Calculated properties

| crystal | symmetry | case | theory | remark | result | experiment |
|---|---|---|---|---|---|---|
| InGaScBN4 | Pm, No. 6 | - | HSE06 | - | theoretical band gap 2.48 eV | - |
| Ga2CaSr2As4 | C2/m, No. 12 | -3.6% biaxial strain in the (001) plane | HSE12s | - | theoretical direct gap Eg,dir 0.430 eV | - |
| CdMg7 | P-6m2, No. 187 | - | HSE06 | - | formation enthalpy -0.04 eV/atom | - |
| LiFe3C | Pm-3m | - | LDA | doubtful: it includes the strain energy of another functional's geometry | formation enthalpy 0.07 eV/atom | - |
| W2Zr3 | I4/mmm, No. 139 | -0.8% uniaxial strain along [001] | HSE06 | - | theoretical band gap 0.00 eV | - |
| CoPtGeSi | P4mm, No. 99 | on the lattice of PtTiGeSi | r2SCAN | - | magnetic moment per atom 0.21 μ_B/atom | - |
| Ba3ZrTi2O9 | Amm2 | - | evGW0@r2SCAN | - | theoretical band gap 3.96 eV | - |
| LuAlLa2O6 | Pm, No. 6 | - | WC | - | conduction-band effective mass 0.55 m0 | - |
| Ba2FeNbO6 | P4/mmm | started as P4/mmm | MACE-MPA-0 (machine-learned potential) | - | lowest optical-branch frequency at the BZ center (negative for an imaginary mode) -112.8 cm-1 | - |
| Zn3CoLa | Pm-3m, No. 221 | at 15 GPa | PBEsol | - | electronic density of states near the Fermi level (within about 0.2 eV) 0.769 states/eV per atom; largest local spin magnetic moment μ_spin 0.000 Bohr magnetons | - |
| rock-salt CaO | Fm-3m | +2.4% uniaxial strain along [110] | rigid-ion Morse (force field) | - | volume 13.7 Å^3/atom | unstrained CaO (Fm-3m): volume 13.92 Å³/atom (298 K, diffraction) |
| Sc2GaF9 | P-3m1 | - | HSE06 | - | theoretical band gap 9.03 eV | - |
| Pb2SnZnS4 | Pm | at 4 GPa | MS0 | - | reciprocal of the direction-averaged inverse hole effective mass 0.444 m0 | - |
| MgPb4S2Se3 | R-3m, No. 166 | - | HSE06 | - | density 7.248 g/cc; mean nearest-neighbour distance 2.937 Å; unit-cell parameter a 4.201 Å; c 51.90 Å; average of the 6 shortest interatomic distances from the Mg site 2.823 Å | - |
| GeO2 | C2/m | - | r2SCAN | - | theoretical direct gap Eg,dir 4.389 eV | GeO2 (rutile, P42/mnm): band gap 4.68 eV (10 K, optical absorption) |
| NbVRu3Si2 | R3m | - | PBEsol | - | electronic density of states near the Fermi level (within about 0.2 eV) 0.129 states/eV per atom | - |